First-principles data

* rhombohedral bismuth triiodide: PBE+D3 ΔH_f -0.4 eV atom⁻¹ [expt.: formation enthalpy -150.6 kJ/mol, or -0.3902 eV/atom (trigonal, D0_5 type, 298.15 K)]
* C₂GeTi₃ MAX phase: SCAN total magnetic moment per atom 0.0 μB/atom
* cubic cesium lead chloride, on the r2SCAN+rVV10 structure: HISS calculated band-gap energy 2.9 eV
* yttrium gallium garnet (Y₃Ga₅O₁₂): r²SCAN+D3 V/N 11 Å^3/atom [expt.: volume 11.55 Å³/atom (diffraction)]
* B2 RhY (Pm3̄m, #221): rVV10 V/N 21 Å^3/atom [expt.: volume 19.77 Å³/atom (diffraction)]
* C15 Ir₂Sc (Fd3̄m, #227): r²SCANh V/N 16 Å^3/atom [expt.: volume 16.53 Å³/atom (diffraction)]
* ZnAl2O4 spinel (Fd-3m): DFT (PBE) (remark: of the electrons alone, at long wavelengths) refractive index 1.87, birefringence Δn 0.000 [expt.: refractive index 1.78 (gahnite, at 589 nm)]
* CsCl-type CdTm (Pm3̄m, #221): vdW-DF3-opt2 compressional wave velocity v_p 3.32 km s⁻¹, transverse elastic wave velocity 1.75 km s⁻¹, Debye characteristic temperature 196 K